Calculated properties

Crystal & Symmetry & Case & Functional & Remark & Result & measured \\
\hline
HP1-SiS2 & P21/c & +2.4% uniaxial strain along [010] & N12-SX & - & computed smallest valence-to-conduction band gap at the same k-point 4.629 eV & - \\
Co$_2$Sn$_2$Si & #164 & - & PBEsol & without LO-TO splitting & top zone-centre optical mode 390 cm-1 & - \\
PtCu$_2$Al & #119 & on the lattice of PtNi2Al & HSE06 & without LO-TO splitting & top zone-centre optical mode 305 cm-1 & - \\
ordered Co$_2$Si$_{0.5}$Ge$_{0.5}$ & #74 & - & MACE-MPA-0 (machine-learned potential) & - & E$_{form}$ -0.18 eV per atom & - \\
Cu2InGaO4 & P2/m & - & DD-r2SCANH & - & computed E$_g$ 2.32 eV & - \\
CaMgLa$_2$ & #25 & - & r2SCAN+SOC & - & cell volume per atom 34.3 Å^3/atom & - \\
Al$_4$P$_3$N & #221 & - & LDA & - & density of states within about 0.4 eV of the Fermi energy 0.258 states/eV per atom; Voigt–Reuss–Hill shear modulus 77.14 GPa; Young's modulus (Voigt–Reuss–Hill average) 192.0 GPa; maximum zone-centre phonon frequency ω$_{max}$ of the modelled cell 413.0 cm-1; isotropic Poisson ratio (VRH) 0.245; polycrystalline longitudinal elastic wave velocity v$_l$ 8.450 km s⁻¹ & - \\
InAl4Sb5 & I-4 & - & SevenNet-l3i5 (machine-learned potential) & without LO-TO splitting & top zone-centre optical mode 274 cm-1 & - \\
SrScF$_5$ & #2 & - & PBEsol & - & E$_{form}$ -3.81 eV per atom & - \\
Co$_2$VSi$_2$ & #139 & - & PET-OMat-S (machine-learned potential) & - & Voigt–Reuss–Hill shear modulus 61.18 GPa; Young's modulus (Voigt–Reuss–Hill average) 165.5 GPa; elastic tensor component C$_{11}$ 254.9 GPa; elastic tensor component C$_{12}$ 167.7 GPa; elastic tensor component C$_{13}$ 132.2 GPa; elastic tensor component C$_{33}$ 315.9 GPa & - \\
TaMoRu3Co3 & P4mm & - & TM & - & E$_{form}$ -0.08 eV per atom & - \\
Cr$_3$Co$_4$Zn & #166 & - & MACE-MPA-0 (machine-learned potential) & - & frequency of the lowest Γ-point optical mode (negative values denote imaginary frequencies) 103.2 cm-1 & - \\
ScZn$_3$InO$_6$ & #160 & - & PBEsol+U & - & electron effective mass 0.25 m_e & - \\
LuInSe$_2$ & #160 & -0.5% biaxial strain in the (0001) plane & HSE06 & - & out-of-plane strain normal to (0001) 0.279 % & - \\
Sn$_3$ZnO$_4$ & #6 & - & LDA & doubtful: it includes the strain energy of another functional's geometry & E$_{form}$ -1.39 eV per atom & - \\
Ta$_3$VRh$_4$ & #139 & - & r2SCAN & - & E$_{form}$ -0.46 eV per atom & - \\
ordered Sc$_{0.25}$In$_{0.5}$Al$_{0.25}$N & #65 & - & PBEsol & doubtful & relative permittivity ε$_r$ (electronic contribution, averaged over directions) 8.617; mean long-wavelength refractive index 2.936 & - \\
KLaSSe & #160 & - & r2SCAN & - & frequency of the lowest Γ-point optical mode (negative values denote imaginary frequencies) 93.92 cm-1; direction-averaged lattice contribution to the thermal conductivity at 300 K 3.392 W m-1 K-1; κ$_L$ perpendicular to c at 300 K 4.354 W m-1 K-1; phonon thermal conductivity along the c-axis at 300 K 1.466 W m-1 K-1; average lattice thermal conductivity of the isotopically pure crystal at 300 K 3.429 W m-1 K-1 & - \\
TbSF & #129 & - & WC & - & magnetic moment per atom 2.00 μB/atom & - \\
TaNbAs4 & Cm & +3% uniaxial strain along [001], other dimensions held & GAM & - & ΔE vs. the undeformed cell 10.25 meV atom⁻¹; uniaxial normal stress (compression negative) 6.341 GPa & - \\
cubic Hf$_3$N$_4$ & - & - & r2SCAN & - & cell volume per atom 10.8 Å^3/atom & volume = 10.75 Å³/atom (diffraction) \\
A15 Fe & - & -1.2% biaxial strain in the (001) plane & optB86b-vdW & - & magnetic moment per atom 2.22 μB/atom & unstrained Fe (Im-3m): saturation moment per atom = 2.22 μB (bulk) \\
Ga3BN2P2 & Pm & - & revM06 & - & cell volume per atom 13.5 Å^3/atom & - \\
GaAl2PAs2 & P3m1 & - & mBJ & - & computed smallest valence-to-conduction band gap at the same k-point 2.225 eV & - \\